Calculated properties

With r2SCAN, we obtain for tetragonal FeIr₂Al₄ (space group I4/mmm, no. 139) (at the lattice parameters of FeCo₂Al₄) a DOS within ~0.2 eV of E_F of 0.213 states/eV per atom, a Voigt–Reuss–Hill shear modulus of 148.0 GPa, a VRH-averaged elastic modulus E of 378.0 GPa, a C11 of 441.7 GPa, a C12 of 193.4 GPa and a C13 of 200.9 GPa.

With r2SCAN, we obtain for hexagonal CaGa₂ (space group P6/mmm, no. 191) (remark: doubtful: it relaxed to a cell whose proportions differ from the given one's by over 8%) a volume of 23.0 Å^3/atom.

Calculations on monoclinic Ir₂Ga₅ (space group C2/c, no. 15) with HSE06 yield a DOS within ~0.4 eV of E_F of 0.133 states/eV per atom.

Calculations on monoclinic CaAgAsS₄ (space group C2, no. 5) with HSE06 (remark: doubtful: the cells may differ in a second way, such as a distortion that only some of them made, so their differences needn't come from the stated change) yield an energy relative to the I4̄ ordering with 100% unlike pairs of -17.79 meV/atom.

Calculations on tetragonal HfCrAu₆ (space group P4/mmm, no. 123) with LDA (remark: not the ground state) yield a DOS within ~0.2 eV of E_F of 0.616 states/eV per atom, a spin polarisation in the vicinity of the Fermi level of 0.91 % and a highest spin magnetic moment among all atomic sites of 4.030 μB.

Calculations on Pb4ZnS4Se (space group R3m) with PBEsol yield a volume of 30.7 Å^3/atom.

With PET-MAD-S 1.6 (machine-learned potential), we obtain for tetragonal ScPd₄ZnGa₂ (space group I4̄m2, no. 119) a max. Γ phonon freq. (computed cell) of 260.4 cm⁻¹.

With LDA, we obtain for 2H-silicon a volume of 19.8 Å^3/atom. When Si (Fd-3m) is measured, the volume is 20.02 Å³/atom (diffraction).

Calculations on orthorhombic sodium selenate (Na₂SeO₄) (space group Cmcm, no. 63) with r2SCAN yield an a-axis lattice constant of 5.886 Å, a lattice parameter b of 9.191 Å, a lattice parameter c of 7.061 Å, a density ρ of 3.286 g cm⁻³, a mean nearest-neighbour (NN) spacing of 1.836 Å and a minimum first-shell coordination distance d_min of O of 1.643 Å. In the lab, Na2SeO4 (Fddd) shows a density of 3.21 g/cm³ (290 K).

With r2SCAN, we obtain for TiCo2NiSi5 (space group P3m1) a ΔE_f of -0.48 eV per atom.

With PBEsol, we obtain for Cr2SnC (space group R3m) a longitudinal wave speed c_L in a polycrystal of 5.364 km/s, a transverse acoustic velocity v_T in polycrystalline form of 2.725 km/s and a θ_D from the mean sound velocity of 391.8 K.

Calculations on monoclinic CaCuO₂ (space group P2₁/m, no. 11) with HSE06 yield a DOS within ~0.2 eV of E_F of 0.163 states/eV per atom.

With mBEEF, we obtain for tetragonal FePdPt₂Ni₄ (space group P4̄m2, no. 115) (pressure: 12 GPa) a DOS within ~0.4 eV of E_F of 0.767 states/eV per atom, a spin polarisation in the vicinity of the Fermi level of -57.29 % and a highest spin magnetic moment among all atomic sites of 3.177 μB.

Calculations on tetragonal Ti₂Nb₃Co₅ (space group P4/mmm, no. 123) with r2SCAN yield a volume of 13.4 Å^3/atom.

With PET-OMat-S (machine-learned potential), we obtain for monoclinic Ru₂Ni₂Ge₃Si (space group Pm, no. 6) a ΔE_f of -0.31 eV per atom.

Calculations on orthorhombic CrAg₅ (space group Cmmm, no. 65) with PBEsol yield a volume of 16.5 Å^3/atom.